When ordered Cd0.8Hg0.2Se0.4Te0.6 (space group Imm2, #44) ((100) in-plane biaxial strain of +0.5%) is calculated with r²SCAN, the energy difference ΔE with respect to the unstrained lattice is 0.339 meV atom⁻¹ and the mean in-plane stress σ_∥ (positive = tensile) is 0.344 GPa.
When Ga3PAs2 (space group P3m1, #156) (in the unit cell of In3PAs2) is calculated with GGA-PBE (remark: doubtful: the k-mesh, or the interpolation on it, may be too coarse), the Hill shear modulus is 25.79 GPa, the polycrystalline Young's modulus (Hill) is 51.68 GPa, the C11 is 52.11 GPa, the C12 is 3.23 GPa, the Voigt-Reuss-Hill Poisson ratio ν_VRH is 0.002 and the polycrystalline longitudinal elastic wave velocity v_l is 3.699 km s⁻¹.
We ran GGA-PBE on ZrTa2Ge2Si4 (space group C2, #5) and found that its formation energy per atom is -0.4 eV/atom.
When CoPtNi2 (space group R-3m, #166) is calculated with LDA, the DOS near E_F (about ±0.2 eV) is 1.216 states/eV per atom, the Fermi-surface average of v_F is 3.084 10⁵ m/s, the near-E_F spin polarization is -71.10 % and the largest local spin magnetic moment μ_spin is 1.816 μ_B.
We ran GGA-PBEsol on TiPdTe2S2 (space group P2/m, #10) and found that its formation energy per atom is -0.6 eV/atom.
We ran PET-OMat-S (machine-learned potential) on K2MoAgBr6 (space group Fm-3m) and found that its V/N is 32 A^3/atom.
We ran rev-vdW-DF2 on Mo2STe3 (space group P3m1) (+1% biaxial strain in the (0001) plane) and found that its cell length a is 3.472 Å, its unit cell dimension c is 13.54 Å, its theoretical density is 7.125 g/cc, its mean nearest-neighbour (NN) spacing is 2.639 Å, its d_min(Mo–first shell) is 2.467 Å and its maximum distance from Mo to its first-shell neighbors is 2.739 Å.
We ran HSE06@PBE on a sheet of ordered WSe1.5S0.5 (ε_biax = -2% in plane) and found that its E_vac − E_VBM is 5.3 eV.
When Zr2VRu3Si3 (space group Amm2, #38) is calculated with GGA-PBEsol, the DOS near E_F (about ±0.2 eV) is 0.631 states/eV per atom, the near-E_F spin polarization is 14.50 % and the largest local spin magnetic moment μ_spin is 0.826 μ_B.
When TiTaNbC3 (space group Pm, #6) (sheared by +1.5% between the [001] and [100] axes) is calculated with SevenNet-l3i5 (machine-learned potential), the energy difference ΔE with respect to the unstrained lattice is 1.704 meV atom⁻¹ and the shear stress is 3.305 GPa.
We ran GGA-PBEsol on WTi (space group P21/m) and found that its V/N is 16 A^3/atom.
When Mn2GaAl2Ge (space group P4mm, #99) ((001) in-plane biaxial strain of +0.8%) is calculated with LDA, the net magnetization is 0.7 μ_B/atom.
When ordered Hf0.25Zr0.75O2 (space group Pm, #6) (in the unit cell of HfV3O8) is calculated with GGA-PBE, the calculated E_g is 4.6 eV.
When GeSiN2O (space group Cm) (+1.5% uniaxial strain along [010]) is calculated with GGA-PBE, the maximum distance from Si to its first-shell neighbors is 1.755 Å and the mean ε_trans is -0.351 %.
When ordered Cd0.5Zn0.5Te (space group P-4m2, #115) ((001) in-plane biaxial strain of -1%) is calculated with GGA-PBE, the electron effective mass is 0.06 m_0.
We ran MACE-MPA-0 (machine-learned potential) on ordered ScAl0.5Ga0.5P2 (space group P3m1, #156) (remark: without LO-TO splitting) and found that its highest phonon wavenumber at q = 0 (without LO–TO splitting) is 389 cm-1.
We ran PET-OMat-S (machine-learned potential) on La2LuAl3S9 (space group Cmmm, #65) (6 GPa) and found that its V/N is 19 A^3/atom.
We ran PBE+D3(BJ) on Au5Sb (space group R32, #155) ((0001) in-plane biaxial strain of +0.8%) (remark: doubtful) and found that its DOS near E_F (about ±0.2 eV) is 0.259 states/eV per atom.
We ran GGA-PBEsol on CuTa3O8 (space group Pmmn, #59) (in the unit cell of NaTa3O8) and found that its mean nearest-neighbour (NN) spacing is 1.885 Å and its mean Cu-site bond distance (CN = 5) is 2.408 Å.
When TaNb2VO10 (space group Amm2) is calculated with HSE06, the calculated E_g is 3.2 eV.
When trigonal Te (space group P3221) is calculated with AM05, the C44 is 40.73 GPa, the Voigt-Reuss-Hill Poisson ratio ν_VRH is 0.225, the polycrystalline longitudinal elastic wave velocity v_l is 3.019 km s⁻¹, the polycrystalline transverse sound velocity is 1.798 km s⁻¹ and the Debye temperature from elastic constants is 184.1 K. Experiment gives Te (P3221) a C44 of 32.7 GPa (trigonal, single crystal, 298 K), a Poisson's ratio of 0.33 (hexagonal), a longitudinal speed of sound of 2610 m/s, a transverse speed of sound of 1.41 km/s (polycrystal, 98% dense, ultrasonic pulse-echo) and a Debye temperature of 153 K (trigonal).
We ran r²SCANh on In6SbAs5 (space group P3m1, #156) (-3% [0001] uniaxial strain, lateral dimensions fixed) (remark: doubtful: the run may have ended in a false, metastable or unconverged electronic or spin state) and found that its calculated direct gap E_g,dir is 0.166 eV.
When HfSnGeSi3N8 (space group Pm, #6) (6 GPa) is calculated with GGA-PBE, the V/N is 12 A^3/atom.
When Cu2GaAlO4 (space group P-3m1) is calculated with GGA-PBE (remark: doubtful), the orientationally averaged effective hole mass (harmonic average) is 4.203 m_0.
We ran PET-MAD-S 1.6 (machine-learned potential) on WMo2N3 (space group Cm, #8) and found that its lowest optical phonon frequency at Γ (imaginary shown as negative) is 102.2 cm-1.
We ran MACE-MPA-0 (machine-learned potential) on ScPb2TaO6 (space group Amm2, #38) and found that its V/N is 14 A^3/atom.
When antimonselite (Sb2Se3) ((100) in-plane biaxial strain of -0.75%) is calculated with r²SCAN+D3(BJ), the V/N is 27 A^3/atom. Experiment gives unstrained Sb2Se3 (Pnma) a volume of 27.09 Å³/atom (diffraction).
When ordered Sn0.25Si0.25Ge0.5 (space group P63mc, #186) ((0001) in-plane biaxial strain of -0.8%) is calculated with GGA-PBEsol, the cell length a is 4.090 Å, the unit cell dimension c is 13.60 Å, the theoretical density is 4.924 g/cc, the mean nearest-neighbour (NN) spacing is 2.471 Å, the d_min(Ge–first shell) is 2.423 Å and the maximum distance from Ge to its first-shell neighbors is 2.632 Å.
When Ga3Al2InN3P3 (space group P31m, #157) ((11-20) in-plane biaxial strain of +1.5%) is calculated with LDA, the V/N is 16 A^3/atom.
We ran GGA-PBEsol on a sheet of VS2 and found that its mean nearest-neighbour (NN) spacing is 2.325 Å, its height difference Δz between the highest and lowest atoms is 2.939 Å, its cell length a is 3.120 Å and its mean V-site bond distance (CN = 6) is 2.325 Å.
We ran GGA-PBE on CoNiSn2 (space group P-3m1, #164) and found that its lowest optical phonon frequency at Γ (imaginary shown as negative) is 133.4 cm-1.
When TiNb2TaO8 (space group Pm, #6) ((010) in-plane biaxial strain of -1.6%) is calculated with r²SCAN, the DOS near E_F (about ±0.4 eV) is 0.518 states/eV per atom, the energy difference ΔE with respect to the unstrained lattice is 7.451 meV atom⁻¹ and the mean in-plane stress σ_∥ (positive = tensile) is -5.820 GPa.